hybrid DFT (HSE06) predicts that tetragonal Mg3SnTe4 in I-42m has a calculated Eg (direct) of 2.121 eV and a hole effective mass (harmonic mean over directions) of 0.599 m_0.
optB86b-vdW predicts that monoclinic Ag2In2SeS3 in C2 (+1% (001) biaxial strain) has a calculated Eg (direct) of 0.275 eV.
HISS+SOC predicts that indium antimonide (+3.6% uniaxial deformation along [110]) has a calculated Eg (direct) of 0.284 eV, a strain energy of 10.57 meV per atom and a σ_uniaxial (tensile > 0) of 2.685 GPa. Experiment gives unstrained InSb (zincblende, F-43m) a band gap of 0.17 eV (300 K).
B1WC gives orthorhombic InGa2As3 in Imm2 a calculated Eg (direct) of 0.825 eV.
DFT (LDA) gives orthorhombic In3GaP4 in Amm2 a calculated Eg (direct) of 0.383 eV. When In0.75Ga0.25P (P63mc) is measured, the band gap is 1.6 eV (nanostructure, 10 K, photoluminescence assigned to band-to-band emission).
RS-DDH predicts that monoclinic Sr2CaPbTe4 in P2/m (+0.5% uniaxial deformation along [001]) has a calculated Eg (direct) of 2.933 eV.
r2SCANh gives KLiGeCl6 in F-43m a calculated Eg (direct) of 3.063 eV.
DFT (PBEsol) gives Ruddlesden-Popper strontium orthotitanate in I4/mmm (+1.5% shear deformation between [001] and [110]) a calculated Eg (direct) of 2.110 eV.
DFT (r2SCAN) gives half-Heusler HfPtGe in F-43m (+1.2% uniaxial strain along [001]) a calculated Eg (direct) of 1.494 eV.
DFT (PBEsol) predicts that Cd5Se3Te2 in Imm2 has a calculated Eg (direct) of 0.251 eV. As measured, CdSe0.6Te0.4 (hexagonal, P63mc) has a band gap of 1.55 eV (film, optical absorption).
hybrid DFT (HSE06) gives In6N5As in P31m a calculated Eg (direct) of 0.378 eV.
LAK gives trigonal Th2NSbO in P3m1 a calculated Eg (direct) of 0.343 eV.
DFT (r2SCAN) predicts that hexagonal LuCuO2 in P63/mmc (-0.5% (10-10) biaxial strain) has a calculated Eg (direct) of 2.928 eV.
TASK gives trigonal Zn6S3Se2Te in P3m1 a calculated Eg (direct) of 1.719 eV.
DFT (LDA) predicts that wurtzite ZnSe in P63mc has a calculated Eg (direct) of 1.087 eV. Experiment gives it a band gap of 2.8 eV (wurtzite).
PBEsol+U predicts that trigonal BaVSbO6 in P312 has a calculated Eg (direct) of 2.023 eV.